First-principles data

Q: What does DFT (PBEsol) give for beta-V2N?
A: The volume is 10.2 Å³/atom.

Task: estimate the r2SCAN meta-GGA result for Ba10 Ca1 La1 (space group #139).
Answer: volume 60.0 Å³/atom

Q: What does r2SCAN+rVV10 give for Ba3 O9 Sc4 (space group #148) (biaxially strained by +1.5% in the (11-20) plane)?
A: The volume is 14.6 Å³/atom.

Task: estimate the vdW-DF2 result for At1 Br1 Hf2 N2 (space group #15).
Answer: volume 25.6 Å³/atom

Task: estimate the MS-B86bl result for Ge1 Si3 Ti1 W1 (space group #123).
Answer: volume 14.2 Å³/atom

Task: estimate the GFN1-xTB (tight binding) result for Ga3PAs2 (space group I-4m2) (-1.2% biaxial strain in the (001) plane).
Answer: volume 23.2 Å³/atom

Task: estimate the PET-OMat-S (machine-learned potential) result for ZrTi2Pt3Si3 (space group P3m1).
Answer: volume 17.8 Å³/atom

Task: estimate the DFT (PBEsol) result for scheelite-type PbWO4 (space group #88) (relaxed from I41/a).
Answer: volume 14.8 Å³/atom
Experiment gives it a volume of 15.04 Å³/atom (290 K, diffraction).

Q: What does MACE-MPA-0+D3(BJ) (machine-learned potential) give for Cd3 Pb1 Se3 Te1 (space group #25) (biaxially strained by +3% in the (010) plane)?
A: The volume is 33.8 Å³/atom.

Task: estimate the HSE06+D3(BJ) result for I3 Nb1 O1 (space group #12).
Answer: volume 29.2 Å³/atom

Task: estimate the PET-MAD-S 1.6 (machine-learned potential) result for As1 Cl5 Rb2 (space group #107).
Answer: volume 31.2 Å³/atom

Q: What does r2SCAN meta-GGA give for Mg1 Pb2 S3 (space group #156)?
A: The volume is 30.2 Å³/atom.

Q: What does PBE0+SOC give for Hg4 Se2 Te5 Zn3 (space group #160)?
A: The volume is 30.6 Å³/atom.

Task: estimate the r2SCAN meta-GGA result for Mg2ZnCd3Se4Te2 (space group Cm).
Answer: volume 29.2 Å³/atom

Q: What does r2SCAN meta-GGA give for Ag (space group Fm-3m)?
A: The volume is 17.3 Å³/atom.
In experiments on it, the volume is 17.06 Å³/atom (diffraction).

Q: What does rVV10 give for Nb2 S3 Se1 (space group #164)?
A: The volume is 20.7 Å³/atom.